DFT results

AgCaP [No. 189] by r2SCAN => calculated bandgap energy 0.0 eV
O2Ti [No. 227], under biaxial strain of +2.4% in the (001) plane by AM05 => calculated bandgap energy 3.2 eV [experimental value: unstrained O2Ti (phase not stated): band gap 3.0 eV (298 K)]
A15 Nb3Sb, (001) biaxial strain, ε_∥ = -3.6%, ε_⊥ = 0 by AM05 => calculated bandgap energy 0.0 eV [experimental value: unstrained Nb3Sb (Pm-3n): band gap 0 eV (a metal, no gap)]
akimotoite (MgO3Si) [No. 148], external pressure of 2.5 GPa by PBEsol => calculated bandgap energy 6.2 eV [experimental value: MgO3Si (enstatite, Pbca) at ambient pressure: band gap 8.8 eV (300 K, normal-incidence specular reflectance)]